| crystal | space group | system | observed | functional | remark | highest-frequency Γ mode without LO–TO splitting [cm^-1] |
|---|---|---|---|---|---|---|
| Al4TeSeS2 | #160 | under 2 GPa | - | rVV10 | without LO-TO splitting | 460 |
| HfReSn2S8 | C2/m | - | - | PET-MAD-S 1.6 (machine-learned potential) | without LO-TO splitting | 364 |
| BaSrCa2Sb2O | #107 | -3.6% biaxial strain in (001), no Poisson relaxation | - | r2SCAN meta-GGA | without LO-TO splitting | 333 |
| high-temperature tetragonal NbPO5 | - | (100) biaxial strain, ε = +0.8% | - | DFT (PBEsol) | without LO-TO splitting | 1144 |
| HfAgZn2 | #216 | - | - | DFT (PBEsol) | without LO-TO splitting | 172 |
| Li2O | Pnma | -2.4% biaxial strain in the (001) plane | unstrained Li2O (antifluorite, Fm-3m): highest zone-centre phonon 520 cm⁻¹ (powder, Raman spectroscopy) | r2SCAN meta-GGA | without LO-TO splitting | 703 |
| ScPd2Mg2 | #164 | - | - | HSE06 hybrid DFT | without LO-TO splitting | 275 |
| Ti4TaV3C4 | #160 | - | - | DFT (PBEsol) | without LO-TO splitting | 750 |
| CuHg2GaS4 | #82 | - | - | r2SCAN meta-GGA | without LO-TO splitting | 338 |
| Si3GeC6 | #8 | (100) biaxial strain, ε = +0.75% | - | DFT (PBEsol) | without LO-TO splitting | 939 |
| K2CaCdSb2 | P-4m2 | +1.2% uniaxial strain along [100] | - | PET-MAD-S 1.6 (machine-learned potential) | without LO-TO splitting | 204 |
| Mg3AuAl3Si2 | #189 | - | - | DFT (PBEsol) | without LO-TO splitting | 345 |
| Cs2KCo3Se6 | #12 | (100) biaxial strain, ε = +1.2% | - | r2SCAN meta-GGA | without LO-TO splitting | 267 |
| Y2Pt3RhAl2 | #156 | - | - | DFT (PBEsol) | without LO-TO splitting | 309 |
| Zr2S2SeTe | #156 | - | - | rVV10 | without LO-TO splitting | 304 |
| Cs3Au2Br | #71 | - | - | HSE06 hybrid DFT | without LO-TO splitting | 68 |